In the lab, MgGeO3 (phase not stated) shows a refractive index of 1.759 (at 589 nm, greatest principal value). Within PBEsol, ilmenite-type MgGeO3 [R-3] is found to have a min. optical phonon freq. at Γ (imag. as negative) of 197.1 cm-1, an ε∞ (isotropic average) of 3.673, a long-wavelength refractive index n∞ averaged over polarisation directions of 1.917 and a linear birefringence (e-ray index minus o-ray index) of -0.091.
Experiment gives Cu2SnTe3 (Imm2) a = 4.274, b = 12.833 Å (powder XRD, on the paper's own axes). Experiment gives unstrained Cu2SnTe3 (cubic, F-43m) a density of 6.28 g/cm³ (calculated from X-ray cell). Cu2SnTe3 [Imm2] (+1.6% biaxial strain in the (001) plane) was studied in r2SCAN, where its length of lattice vector a equals 4.432 angstrom, its cell parameter along the b axis equals 13.19 angstrom, its c equals 5.965 angstrom, its ρ equals 5.985 g/cm^3, its average nearest-neighbor distance equals 2.623 angstrom and its shortest Te–X distance (X in the first shell) equals 2.584 angstrom.
Within SevenNet-0 (machine-learned potential), AgAlGaKS4 [No. 82] is found to have a formation energy per atom of -0.80 eV per atom.
Within PBEsol, AuInTiZn [No. 216] (remark: without LO-TO splitting) is found to have a maximum zone-center phonon frequency (no LO-TO splitting) of 164 cm-1.
Within HISS, IrSiY2 [No. 38] ([001] axis strained uniaxially by -2%) is found to have a calculated electronic band gap of 0.00 eV.
HfZrTa2Ge2 [I4mm] was studied in HSE06, where its formation energy per atom equals -0.72 eV per atom.
AgAu5NbS8Ta [No. 115] was studied in PBEsol, where its transverse wave speed cT in a polycrystalline solid equals 1.728 km/s and its elastic-constant Debye temperature TD equals 195.4 K.
Hg4CdSeTe4 [R3m] (+2.4% shear strain between [11-20] and [0001]) was studied in Stillinger-Weber (force field) (remark: without LO-TO splitting), where its maximum zone-center phonon frequency (no LO-TO splitting) equals 201 cm-1.
Within LDA, CSi5 [No. 156] is found to have a min. optical phonon freq. at Γ (imag. as negative) of 101.9 cm-1.
Within BLYP+SOC, MgRh3Ti2 [No. 123] is found to have a density of states within about 0.2 eV of the Fermi energy of 0.796 states/eV per atom.
Within SevenNet-l3i5 (machine-learned potential), CdInSbSe [R3m] (remark: without LO-TO splitting) is found to have a maximum zone-center phonon frequency (no LO-TO splitting) of 188 cm-1.
Within PET-MAD-S 1.6 (machine-learned potential), Al2Te3 [Imm2] is found to have an isotropic average of the lattice thermal conductivity tensor at 300 K of 6.498 W/(m·K) and a mean κ_lat of the monoisotopic crystal at T = 300 K of 6.815 W/(m·K).
Within PBEsol, Be2S2Se3Zn3 [No. 160] is found to have an orientationally averaged effective hole mass (harmonic average) of 0.356 m_0.
Within rVV10, ReSSe [P-3m1] is found to have a K0 of 50 GPa.
Within OFR2, SnTi3 [No. 223] is found to have a density of states within about 0.2 eV of the Fermi energy of 1.635 states/eV per atom.
Within r2SCAN, N3Y2Zr [No. 164] is found to have a ρab (phonon-limited, 300 K) of 17.91 μΩ-cm, a 300 K lattice-scattering resistivity along c of 32.70 μΩ-cm, an electron-phonon coupling constant λ of 0.407 and an electron mean free path at 300 K of 8.884 nm.
HfTi2SiC4 [P3m1] was studied in r2SCAN (remark: without LO-TO splitting), where its maximum zone-center phonon frequency (no LO-TO splitting) equals 827 cm-1.
ordered Sc3Si0.5Ge0.5C [No. 225] (+1.6% (001) biaxial strain) was studied in r2SCAN, where its density of states within about 0.2 eV of the Fermi energy equals 0.469 states/eV per atom, its strain energy Es equals 7.761 meV atom⁻¹ and its mean in-plane stress (negative in compression) equals 4.291 GPa.
Within DD-r2SCANH, AgKO2 [No. 15] ((001) biaxial strain, ε∥ = +1.5%, ε⊥ = 0) is found to have a calculated Eg^dir of 4.333 eV.
Cd2Hg2SSeTe2 [Cmm2] was studied in PET-OMAD-S (machine-learned potential), where its mean atomic volume equals 30.4 Å^3/atom.
Within PBEsol, Rb2KTcO4 [I-4] is found to have a K0 of 31 GPa.
Within r2SCAN, Ta2HfSnSe8 [C2/m] (remark: doubtful: it includes the strain energy of another functional's geometry) is found to have a formation energy per atom of -0.91 eV per atom.
MoS8TiW2 [No. 156] was studied in rVV10, where its mean atomic volume equals 18.8 Å^3/atom.
Ge3P4 [No. 227] was studied in HSE06, where its formation energy per atom equals 0.29 eV per atom.